First-principles data

[DFT (PBEsol)] Be5Pt in F-43m, No. 216: computed smallest direct gap = 0.759 eV
[B3LYP] BaPtO3 in Cmcm, No. 63: computed smallest direct gap = 2.723 eV
[HSE06+D3(BJ)] IF3 in Cmc21, No. 36, pressure: 2 GPa: computed smallest direct gap = 2.943 eV
[rev-vdW-DF2] Cs2LiGaCl6 in Fm-3m, at 1 GPa: computed smallest direct gap = 2.261 eV
[TASK] MoSTe in R3m, No. 160: computed smallest direct gap = 1.565 eV
[M05-2X] ordered Mg0.375Cd0.375Zn0.25O in P4mm, No. 99: computed smallest direct gap = 6.527 eV
[DFT (PBEsol)] InAl2N3 in P-3m1: computed smallest direct gap = 2.914 eV
[HISS+SOC] CsZnTlF4 in I4mm, No. 107: computed smallest direct gap = 5.800 eV
[B1WC] LiSr2BiO in P4/mmm, No. 123: computed smallest direct gap = 0.633 eV
[HSE06 hybrid DFT] zinc-blende AlAs in F-43m, -2% biaxial strain in the (111) plane: computed smallest direct gap = 3.003 eV; vs experimental value: unstrained AlAs (zincblende, F-43m): smallest direct gap = 2.95 eV (300 K)
[evGW0@PBEsol] In2GaAlP4 in Cm, -3.6% biaxial strain in the (100) plane, other dimensions held: computed smallest direct gap = 1.885 eV
[r2SCAN meta-GGA] Cd3ZnO4 in Pm: computed smallest direct gap = 0.272 eV; vs experimental value: Cd3ZnO4 (alloy, Fm-3m): optical gap = 2.8 eV
[HSE06 hybrid DFT] B3N2P in C222, No. 21: computed smallest direct gap = 2.400 eV
[r2SCAN meta-GGA] K3Ta2NbO9 in Cmmm, No. 65: computed smallest direct gap = 2.572 eV
[TPSS] CsYLuF7 in Amm2, No. 38: computed smallest direct gap = 7.100 eV
[PBEsol+D3] MgZn2O3 in Immm, No. 71 (remark: doubtful: it relaxed to a cell whose proportions differ from the given one's by over 8%): computed smallest direct gap = 0.947 eV; vs experimental value: MgZn2O3 (alloy, P63mc): band gap = 3.99 eV (film, optical transmission)
[PBE0+SOC] Rb2PdS2 in Immm, No. 71, uniaxial ε_[100] = +1%, ε⊥ = 0: computed smallest direct gap = 3.509 eV
[r2SCAN meta-GGA] ordered Cd0.5Zn0.5Se in R3m, No. 160, (0001)-plane biaxial strain: -1%: computed smallest direct gap = 1.171 eV; vs experimental value: unstrained Cd0.5Zn0.5Se (alloy, F-43m): band gap = 2.1 eV (experimental value quoted from Adachi's 2009 compilation)
[DD-r²SCANH] GeBi4Te7 in P-3m1, -2.4% uniaxial strain along [11-20], other dimensions held: computed smallest direct gap = 0.772 eV; vs experimental value: unstrained GeBi4Te7 (layered, alternating Bi2Te3 quintuple and GeBi2Te4 septuple layers, PbBi4Te7 type, P-3m1): band gap = 0.17 eV (single crystal, 23 K, ARPES)
[HSE06 hybrid DFT] RbKZnSn in P21/m, No. 11, +3.6% (001) biaxial strain, out-of-plane dimension fixed (remark: doubtful: the k-points may have missed a band edge, or a crossing of bands): computed smallest direct gap = 0.990 eV
[TPSSh] Br2ICl in C2/m, No. 12, +3% (001) biaxial strain, out-of-plane dimension fixed: computed smallest direct gap = 2.119 eV
[HSE06 hybrid DFT] Cd3Zn2Te5 in R3m: computed smallest direct gap = 1.603 eV; vs experimental value: Zn0.40Cd0.60Te (alloy, F-43m): band gap = 1.84 eV (film, 4.5 K, exciton photoluminescence plus binding energy)
[SCAN+rVV10] ordered ZrTa0.5Nb2.5S6 in P1, No. 1: computed smallest direct gap = 0.608 eV
[HSE06 hybrid DFT] GeSi5 in P3m1, No. 156: computed smallest direct gap = 2.167 eV